Simulation summary

1. SrLa2P2Cl2 (space group Cc): WC calculated energy band gap 1.0 eV
2. TlCuZrN₂ (space group #115): HSE calculated energy band gap 0.2 eV
3. bcc In, +2% strain applied along the [111] axis: GGA-PBE calculated energy band gap 0.0 eV [observed: unstrained In (I4/mmm): band gap = 0 eV (a metal, no gap)]
4. Sr₃AsSb (space group #221), P = 1.5 GPa: HSE calculated energy band gap 0.9 eV
5. C49 TiSi₂ (space group #63), -0.75% isotropic strain within the (001) plane: TPSS calculated energy band gap 0.0 eV [observed: unstrained TiSi2 (C49, Cmcm): band gap = 0 eV (metallic, no gap)]
6. KLaHfTiO6 (space group Pmm2), +1.2% biaxial strain in the (100) plane: GGA-PBEsol calculated energy band gap 2.3 eV
7. ordered Mg₀.₅Cd₀.₅Te (space group #156): HSE06@PBE calculated energy band gap 1.9 eV
8. Cd₆S₃Se₂Te (space group #8): PBE+D4 calculated energy band gap 0.5 eV
9. ordered Sc₀.₅Al₀.₅N (space group #115): GGA-PBE calculated energy band gap 2.2 eV
10. Cu2InGaTe4 (space group I-4), +3% uniaxial strain along [001]: PBE0 calculated energy band gap 1.6 eV [observed: Cu2InGaTe4 (alloy, I-42d): band gap = 1.27 eV (film, optical absorption)]
11. CdSeMoO₆, 2D sheet, strained -1.5% along both in-plane axes: HSE06@PBE calculated energy band gap 5.1 eV
12. ordered SnS₀.₅Se₁.₅ (space group #6), +2.4% strain applied along the [001] axis: optB86b-vdW (remark: doubtful: the k-points may have missed a band edge, or a crossing of bands) calculated energy band gap 0.5 eV